At the DFT (PBEsol) level, the (001) surface of CoNi in Pmmn, no. 59 (8.5 Å thick) shows a total magnetic moment per atom of 1.27 μB per atom.

According to HSE06@PBE, the (0001) surface of yttrium oxide (Y2O3) in R-3c, no. 167 (5.1 Å thick) has an IP of 4.57 eV.

According to DFT (PBE), Zr4C3N in R-3m, no. 166 has a N(E) within ~0.2 eV of E_F of 0.166 states/eV per atom.

At the DFT (PBE) level, the Pb_Al defect in aluminum antimonide (AlSb) in Cmc21, no. 36 (1-in-16 doping, with +1.2% equibiaxial strain parallel to (11-20)) (remark: doubtful) shows a total spin moment per cell of 0.176 Bohr magnetons and a maximum spin magnetic moment on a single atom of 0.013 Bohr magnetons.

At the GW (G₀W₀@PBEsol) level, HfO2 in P42/nmc shows a calculated band gap of 6.15 eV. When HfO2 (phase not stated) is measured, the band gap is 5.5 eV (bulk).

At the LDA+U level, Ta substituting for Ti in SrPbTi2O6 in P4mm (25% Ta) shows a calculated maximum bandgap in the neighbourhood of the Fermi energy of 1.941 eV and a calculated energy gap between occupied and unoccupied states of 0.000 eV. As measured, Pb0.5Sr0.5TiO3 (alloy) has an optical gap of 3.55 eV (film).

According to HSE06 hybrid DFT, rhombohedral Al4C3 in R-3m has a calculated minimum vertical band gap of 2.939 eV.

According to DFT (PBE), the (100) surface of rutile germanium dioxide in P42/mnm, no. 136 (11.1 Å thick) (remark: doubtful: it includes the strain energy of another functional's geometry) has a surface formation energy of 0.76 J/m².

According to PET-OMat-S (machine-learned potential), Co2Ta5NbS12 in P321 has a formation energy of -1.00 eV per atom.

At the DFT (PBEsol) level, the (11-20) surface of Al2Ni in P-3m1, no. 164 (7.0 Å thick) shows an avg. NN distance r_NN of 2.388 Å, a slab thickness between the outermost nuclei of 5.660 Å and a shortest interatomic distance d_min of 2.328 Å.

At the HSE06@PBE level, the (11-20) surface of CdZnSSe in P3m1, no. 156 (4.0 Å thick) shows an electron affinity of 3.26 eV.

According to DFT (PBEsol), wurtzite silicon carbide has an average volume per atom of 10.3 Å³/atom. Measurements on SiC (P63mc) find a volume of 10.34 Å³/atom (diffraction).

According to WC, Ta2TiMoC2 in P3m1, no. 156 has a N(E) within ~0.4 eV of E_F of 0.529 states/eV per atom.

According to MACE-MPA-0 (machine-learned potential), MgZnSe2 in R-3m, no. 166 has an arithmetic mean of the Voigt and Reuss shear moduli of 31.27 GPa, a modulus of elasticity (Hill average) of 81.19 GPa, an elastic stiffness c11 of 113.2 GPa, an elastic stiffness c12 of 48.11 GPa, an elastic stiffness c13 of 40.30 GPa and an elastic stiffness c33 of 119.3 GPa.

At the DFT (PBEsol) level, the Ga_Zn defect in CuZnO2 in P3m1, no. 156 (25% Ga substitution) shows a N(E) within ~0.4 eV of E_F of 0.577 states/eV per atom.

According to PW91, the neutral V_Ge defect (site 4 of 5) in SnSi4Ge5 in Cm, no. 8 (30 atoms per supercell) has a N(E) within ~0.4 eV of E_F of 0.202 states/eV per atom.